PBEsol run on YSF in Pnma, -2% biaxial strain in the (001) plane finished: energy relative to the unstrained cell = 5.850 meV/atom, mean in-plane stress, positive in tension = -2.445 GPa
PBEsol run on CsAuH2 in R-3m (remark: doubtful: it relaxed to a cell whose proportions differ from the given one's by over 8%) finished: static dielectric constant = 6.0
r2SCAN run on Cu2ScAlCl8 in C2 finished: volume = 25.9 Å³/atom
HSE06 run on Nb6AlSn in Pm-3 finished: density of states within about 0.2 eV of the Fermi level = 1.030 states/eV per atom
LDA run on Li2O in P42/mnm, (110) biaxial strain, ε∥ = -3.6%, ε⊥ = 0 finished: calculated band gap = 3.28 eV [lab value: unstrained Li2O (Fm-3m): band gap 8.0 eV (single crystal)]
r2SCAN run on BeH2 in I-42d, -3.6% strain applied along the [100] axis finished: calculated band gap = 5.07 eV
PBEsol run on Nb2MoPt in Fm-3m finished: density of states within about 0.2 eV of the Fermi level = 1.230 states/eV per atom, mean Fermi velocity = 3.475 10⁵ m/s, shear modulus (Hill average) = 48.90 GPa, Young's modulus (Hill average) = 137.2 GPa, elastic constant C11 = 260.2 GPa, elastic constant C12 = 224.8 GPa
HSE06 run on Y3Pd2Al in P4/mmm finished: calculated band gap = 0.00 eV
PBEsol run on In3Al2P2As3 in Imm2 finished: electron effective mass = 0.06 m_e
r2SCAN run on Ca2AsI in R3m finished: formation energy = -1.65 eV/atom
SCAN run on CSi3 in R3m finished: density of states within about 0.2 eV of the Fermi level = 0.133 states/eV per atom
LDA+U run on Mg3Lu in Fm-3m finished: volume = 22.3 Å³/atom
r2SCAN run on alpha-Zn2V2O7 in C2/c, -1.5% strain applied along the [001] axis finished: energy relative to the unstrained cell = 1.086 meV/atom, uniaxial stress, positive in tension = -1.738 GPa
mTASK run on AgMg2GaS4 in I-42m finished: electron effective mass = 0.32 m_e
PBEsol run on θ-Al2O3 in C2/m finished: lowest optical phonon at the zone centre (negative if imaginary) = 187.4 cm⁻¹, mean lattice thermal conductivity at 300 K = 34.97 W/(m K), mean lattice thermal conductivity at 300 K with a single isotope of each element = 35.03 W/(m K) [lab value: Al2O3 (sapphire, R-3c): thermal conductivity 0.35 W/(cm K) (300 K)]
HSE06 run on BeZnS2 in P-4m2, -1.5% biaxial strain in the (001) plane finished: calculated band gap = 3.99 eV
r²SCAN+D3(BJ) run on KNaCuAs in Ama2 finished: hole mass (harmonic mean over directions) = 0.966 m_e, energy of mixing from Na2CuAs and K2CuAs in the Cmcm structure = 38.92 meV/atom
r2SCAN run on Ba2CdH6 in Fm-3m finished: electron effective mass = 0.47 m_e
PET-OMAD-S (machine-learned potential) run on beta-Sn in I41/amd, +2% biaxial strain in the (110) plane finished: volume = 27.4 Å³/atom [lab value: unstrained Sn (I41/amd): volume 27.05 Å³/atom (diffraction)]
r2SCAN run on Ba3Sc2ZrO9 in P-3m1, biaxial ε∥ = +3%, (11-20) plane finished: lattice constant a = 6.022 Å, lattice constant c = 7.483 Å, density = 5.353 g/cm³, mean distance to the nearest neighbour = 2.267 Å, shortest distance from Sc to its first shell of neighbours = 2.105 Å, longest distance from Sc to its first shell of neighbours = 2.183 Å
PBEsol run on VAg2 in Cmcm (remark: not the ground state) finished: longitudinal speed of sound in a polycrystal = 4.442 km/s, transverse speed of sound in a polycrystal = 2.092 km/s, elastic Debye temperature = 279.8 K
PBEsol run on Zn5S4Te in Imm2 finished: density = 4.665 g/cm³, mean distance to the nearest neighbour = 2.347 Å, lattice constant a = 3.891 Å, lattice constant b = 19.48 Å, lattice constant c = 5.474 Å, mean distance from S to its 4 nearest neighbours = 2.337 Å
HSEsol run on VCo in Pm-3m, in the unit cell of VRu finished: magnetic moment = 1.01 μB/atom
HISS+SOC run on LiGaSeS in I212121 finished: hole mass (harmonic mean over directions) = 0.539 m_e, shear modulus (Hill average) = 23.63 GPa, Young's modulus (Hill average) = 60.62 GPa, highest zone-centre vibration of the computed cell = 365.9 cm⁻¹, energy of mixing from LiGaS2 and LiGaSe2 in the I-42d structure = 5.769 meV/atom, Poisson's ratio (Hill average) = 0.283
vdW-DF2 run on Sc2HfS4 in Cmmm finished: volume = 21.3 Å³/atom
HSE06 run on CoNi3 in R-3m, biaxial ε∥ = +0.8%, (0001) plane finished: density of states within about 0.2 eV of the Fermi level = 0.432 states/eV per atom, spin polarisation near the Fermi level = -48.81 %, largest spin moment on one atom = 2.128 μB, energy relative to the unstrained cell = 21.49 meV/atom, mean in-plane stress, positive in tension = 7.831 GPa [lab value: unstrained CoNi3 (alloy, Fm-3m): ordered moment 1.9 μB (for Co, neutron diffuse scattering)]
rVV10 run on Sn2CdO2Cl2 in C2/m finished: formation energy = -1.38 eV/atom
PBEsol run on LiBaBO3 in C2/m finished: elastic Debye temperature = 298.6 K
r²SCAN+SOC run on VNb3C2P2 in P3m1 finished: density of states within about 0.2 eV of the Fermi level = 0.369 states/eV per atom
r2SCAN run on Ca2HgF6 in Immm finished: formation energy = -3.37 eV/atom
PET-MAD-S 1.6 (machine-learned potential) run on NbSbS in Immm finished: formation energy = -0.54 eV/atom
HSE06+D3(BJ) run on InS in P-6m2 finished: calculated band gap = 1.70 eV [lab value: InS (Pnnm): band gap 1.9 eV (single crystal, 300 K, optical measurements)]